{"compound": "beta-aluminium titanate", "space_group": "Cmcm, #63", "system": "+2% uniaxial strain parallel to [001]", "method": "r2SCAN meta-GGA", "theoretical smallest direct gap [eV]": 3.750}
{"compound": "orthorhombic Ni7PtMnFe3", "space_group": "Pmmm, #47", "method": "SevenNet-0 (machine-learned potential)", "lowest optical phonon at the zone centre (negative if imaginary) [cm⁻¹]": 43.73}
{"compound": "zinc-blende GaN", "space_group": "F-43m", "system": "-0.8% uniaxial strain along [110]", "observed": "unstrained GaN (phase not stated): hole mass = 0.6 m_e (4 K)", "method": "GLLB-SC", "hole mass (harmonic mean over directions) [m_e]": 0.422}
{"compound": "trigonal Cu3FrS2", "space_group": "P-3m1, #164", "method": "HSE06 hybrid DFT", "theoretical band gap [eV]": 2.93}
{"compound": "hexagonal AlInS3", "space_group": "P6_3/mmc, #194", "system": "ε_biax = -1% in the (10-10) plane", "method": "PET-MAD-S 1.6 (machine-learned potential)", "energy relative to the unstrained cell [meV/atom]": 1.477, "mean in-plane stress, positive in tension [GPa]": -1.181}
{"compound": "Rb3KCa2Pb2", "space_group": "Pm", "system": "+1% biaxial strain in the (100) plane", "method": "r2SCAN meta-GGA", "longest distance from Rb to its first shell of neighbours [Å]": 4.795, "strain normal to the (100) plane [%]": -0.930}
{"compound": "cubic RhCuCs2F6", "space_group": "Fm-3m, #225", "method": "LAK", "volume [Å³ per atom]": 15.9}
{"compound": "rutile magnesium fluoride", "system": "+3% biaxial (110) strain at constant perpendicular cell length", "observed": "unstrained MgF2 (P42/mnm): band gap = 12.2 eV", "method": "r2SCAN+D3(BJ)-ATM", "theoretical band gap [eV]": 7.64}
{"compound": "Ba2MnNiAs2N", "space_group": "P1", "system": "spins up-up-down", "method": "r2SCAN meta-GGA", "theoretical band gap [eV]": 0.00}
{"compound": "6H hexagonal perovskite Ta2SrBa3O9", "system": "ε_biax = +2.4% in the (0001) plane", "method": "DFT (PBEsol)", "theoretical smallest direct gap [eV]": 3.973}
{"compound": "La3O", "space_group": "R-3c", "method": "rMGGAC", "density of states within about 0.2 eV of the Fermi level [states/eV per atom]": 1.284}
{"compound": "In2Al4AsPSb4", "space_group": "Cm", "system": "+3.38% shear strain between [001] and [010]", "method": "DFT (PBEsol)", "theoretical band gap [eV]": 0.00}
{"compound": "orthorhombic GaHg2CuSe4", "space_group": "Ama2, #40", "method": "r2SCAN meta-GGA", "density [g/cm³]": 6.950, "mean distance to the nearest neighbour [Å]": 2.484, "lattice constant a [Å]": 8.332, "lattice constant b [Å]": 8.421, "lattice constant c [Å]": 11.58}
{"compound": "monoclinic C8H4N2S2", "space_group": "P2_1/c, #14", "method": "DD-r2SCANH", "theoretical band gap [eV]": 4.86}
{"compound": "Si9C7", "space_group": "P3m1", "method": "HSE06 hybrid DFT", "remark": "doubtful: the cell's symmetry or starting geometry may have kept it from a lower structure", "density of states within about 0.4 eV of the Fermi level [states/eV per atom]": 0.150}
{"compound": "Sr2CoH5", "space_group": "I4mm", "system": "on the lattice of Sr2IrH5", "method": "r2SCAN meta-GGA", "shear modulus (Hill average) [GPa]": 27.05, "Young's modulus (Hill average) [GPa]": 63.86, "elastic constant C11 [GPa]": 66.98, "elastic constant C12 [GPa]": 25.64, "elastic constant C13 [GPa]": 8.15}
{"compound": "rhombohedral InSbSeTe2", "space_group": "R3m, #160", "system": "under 8 GPa", "method": "PET-OMAD-S+D3(BJ) (machine-learned potential)", "volume [Å³ per atom]": 24.3}
{"compound": "orthorhombic VTiO4", "space_group": "Pmc2_1, #26", "method": "HSE03", "magnetic moment [μB per atom]": 0.17}
{"compound": "A15 SnV3", "observed": "volume = 15.23 Å³/atom (diffraction)", "method": "DFT (PBEsol)", "volume [Å³ per atom]": 14.7}
{"compound": "monoclinic WTa2TiS8", "space_group": "P2/m, #10", "method": "r2SCAN+D3(BJ)", "density [g/cm³]": 6.224, "mean distance to the nearest neighbour [Å]": 2.430, "lattice constant a [Å]": 5.787, "lattice constant b [Å]": 3.339, "lattice constant c [Å]": 11.74, "β of the conventional cell [°]": 90.06}
{"compound": "rhombohedral ordered Ga0.625Al0.375As", "space_group": "R3m, #160", "system": "R3m configuration, 25% heteroatomic pairs", "method": "MS0", "theoretical band gap [eV]": 1.20}
{"compound": "trigonal Sn2Ag7", "space_group": "P-3m1, #164", "method": "DFT (PBEsol)", "formation energy [eV per atom]": -0.01}
{"compound": "monoclinic VNbHf2O8F2", "space_group": "Cm, #8", "method": "r2SCAN meta-GGA", "remark": "doubtful: two programs disagree under PBEsol", "formation energy [eV per atom]": -3.33}
{"compound": "tetragonal ZnHgCaSi2", "space_group": "I-4m2, #119", "method": "SCAN", "theoretical band gap [eV]": 0.00}
{"compound": "Sn3Si3C4Ge2", "space_group": "P3m1", "method": "r2SCAN meta-GGA", "theoretical band gap [eV]": 0.00}
{"compound": "orthorhombic Al8Ni2PtIrAg4", "space_group": "Fmm2, #42", "method": "r2SCAN meta-GGA", "density [g/cm³]": 7.970, "mean distance to the nearest neighbour [Å]": 2.572, "lattice constant a [Å]": 5.578, "lattice constant b [Å]": 8.579, "lattice constant c [Å]": 20.07, "mean distance from the Ag site to its first shell of neighbours [Å]": 2.917}
{"compound": "monoclinic ordered PtCoGe0.5Si1.5", "space_group": "Pm, #6", "system": "sheared by +3.6% between the [001] and [010] axes", "method": "optB88-vdW", "density of states within about 0.2 eV of the Fermi level [states/eV per atom]": 0.247, "energy relative to the unstrained cell [meV/atom]": 5.686, "shear stress [GPa]": 3.564}
{"compound": "tetragonal AuRuMn2Sb2", "space_group": "P-4m2, #115", "method": "DFT (PBEsol)", "formation energy [eV per atom]": 0.08}
{"compound": "orthorhombic Ir2MnTa", "space_group": "Pmmm, #47", "method": "r2SCAN-L", "remark": "not the ground state", "theoretical band gap [eV]": 0.00}
{"compound": "tetragonal InPu", "space_group": "P4/mmm, #123", "method": "DFT (PBEsol)", "density of states within about 0.4 eV of the Fermi level [states/eV per atom]": 2.348, "spin polarisation near the Fermi level [%]": 78.19, "largest spin moment on one atom [μB]": 5.183}
{"compound": "CrCo2Se4", "space_group": "C2/m", "method": "DFT (PBEsol)", "density of states within about 0.2 eV of the Fermi level [states/eV per atom]": 0.738, "spin polarisation near the Fermi level [%]": 8.37, "largest spin moment on one atom [μB]": 1.991}
{"compound": "FeOCl", "space_group": "P2/c", "system": "on the lattice of FeOBr", "method": "rVV10", "remark": "doubtful: the gap is so narrow that the bands may be inverted", "electron effective mass [electron masses]": 3.30}